[r2SCAN] Li-Au-Zn compound Li3AuZn (C2/c): cell volume per atom = 14.9 Å³ per atom
[PBEsol] Ag2SiS3 (P21/c): cell volume per atom = 20.5 Å³ per atom
[r2SCAN+D3(BJ)] C6H6B2F2O4 (P-1): cell volume per atom = 9.0 Å³ per atom [measured: volume = 9.34 Å³/atom (100 K, diffraction)]
[PBEsol] SnGe2C4Si (Aem2): cell volume per atom = 12.4 Å³ per atom